First-principles data

HSE06+D3(BJ) run on orthorhombic SrTaNO2 (Pmc21, No. 26) finished: computed E_gap = 2.21 eV; vs experimental value: SrTaNO2 (tetragonal perovskite, I4/mcm): band gap = 2.1 eV (powder, diffuse reflectance)
PBE+D3(BJ) run on rhombohedral PbHgTe2 (R3m, No. 160), biaxially strained by +2.4% in the (0001) plane finished: cell volume per atom = 38.6 Å^3/atom
PW91 run on hexagonal SiC (P63/mmc, No. 194) finished: E_form = 0.58 eV/atom; vs experimental value: SiC (phase not stated): formation enthalpy = -15 kcal/mol (298 K)
PBEsol run on 2H-Ge, biaxially strained by +2.4% in the (10-10) plane finished: strain energy = 12.71 meV atom⁻¹, average of the two in-plane principal stresses (tension taken as positive) = 3.536 GPa
PBE+U run on monoclinic CuCrO2F2 (P21/m, No. 11) finished: unit cell dimension a = 6.320 Å, cell length b = 3.730 Å, c-axis lattice parameter = 6.588 Å, conventional unit-cell parameter β = 112.2 degrees
PBE run on trigonal Tl3As5O9 (P31m, No. 157) finished: E_form = -1.10 eV/atom
RPBE run on CuAu-ordered GaAlN2 (P-4m2), -1% biaxial strain in the (001) plane finished: cell volume per atom = 11.3 Å^3/atom
revPBE run on TiScAl2O6 (R3) finished: computed E_gap = 0.00 eV
PBEsol run on monoclinic LiSbS2 (C2/c, No. 15), biaxially strained by +0.5% in the (100) plane finished: strain energy = 0.191 meV atom⁻¹, average of the two in-plane principal stresses (tension taken as positive) = 0.397 GPa
revPBE run on monoclinic Hf4Zr4C3N5 (Cm, No. 8), under +5.4% shear between [100] and [010] finished: density of electronic states g(E) within roughly 0.4 eV on either side of the Fermi level = 0.258 states/eV per atom
rev-vdW-DF2 run on Sn2SeTe (Amm2), +3% biaxial strain in the (001) plane, other dimensions held finished: average nearest-neighbour interatomic distance = 2.821 Å, shortest center-to-vertex distance in the Te coordination polyhedron = 2.930 Å, first-shell Te bond distance (max.) = 3.220 Å
revPBE run on monoclinic Ga8P5As3 (Pm, No. 6) finished: CBM effective mass = 0.07 m_e
PBEsol run on Hf3ReS4Se4 (P3m1), at 4 GPa finished: density of electronic states g(E) within roughly 0.4 eV on either side of the Fermi level = 0.349 states/eV per atom, maximum atom-resolved spin moment = 0.011 Bohr magnetons
PET-OMAD-S (machine-learned potential) run on trigonal SnSi3C4 (P3m1, No. 156), biaxially strained by -3% in the (0001) plane finished: strain energy = 32.89 meV atom⁻¹, average of the two in-plane principal stresses (tension taken as positive) = -15.74 GPa
MACE-MPA-0 (machine-learned potential) run on tetragonal TiNbO4 (I-4m2, No. 119), [001] axis strained by +4.5%, remaining dimensions unchanged finished: strain energy = 11.57 meV atom⁻¹, σ (uniaxial, tension positive) = 6.255 GPa
PBEsol run on tetragonal K2MgF4 (I4/mmm, No. 139) finished: C33 = 92.75 GPa, C44 = 20.35 GPa, Poisson's ratio (Hill) = 0.268, polycrystalline longitudinal sound velocity = 5.535 km s⁻¹, S-wave velocity of the polycrystalline material = 3.115 km s⁻¹, Debye temperature from elastic constants = 421.1 K
PET-OMat-S (machine-learned potential) run on tetragonal NbRu (P4/mmm, No. 123) finished: isotropic shear modulus μ (Hill approximation) = 48.85 GPa, Young's modulus (Voigt–Reuss–Hill average) = 136.7 GPa, C11 = 298.0 GPa, C12 = 187.2 GPa, C13 = 192.6 GPa, C33 = 284.8 GPa
B3LYP+D3(BJ) run on rhombohedral InGaAsSb (R3m, No. 160) finished: computed E_gap = 0.68 eV
PBEsol run on spinel ZnFe2O4 (Fd-3m, No. 227), AFM, alternating (001) planes (remark: doubtful) finished: net spin moment = 0.00 Bohr magnetons per atom
HSE06 run on SnS, sheet, uniaxial ε = +1.6% along the shortest lattice translation (remark: doubtful: the k-points may have missed a band edge, or a crossing of bands) finished: ionization potential = 4.79 eV
rev-vdW-DF2 run on hexagonal WMoTe4 (P-6m2, No. 187) finished: wavenumber of the lowest-lying optical phonon at the Brillouin zone centre (negative if imaginary) = 23.69 1/cm
PBE run on Mg3ZnO4 (Pm-3m) finished: unit cell dimension a = 4.273 Å, calculated density = 4.306 g/cc, average nearest-neighbour interatomic distance = 2.136 Å, shortest center-to-vertex distance in the Mg coordination polyhedron = 2.136 Å, first-shell Mg bond distance (max.) = 2.136 Å
LDA run on rhombohedral ZrSi3C2Ge2 (R3m, No. 160) finished: cell volume per atom = 14.8 Å^3/atom
PBE0@PBE run on monoclinic Ge3Si7 (Cm, No. 8), under +3% shear between [001] and [010] finished: computed E_g^dir = 2.068 eV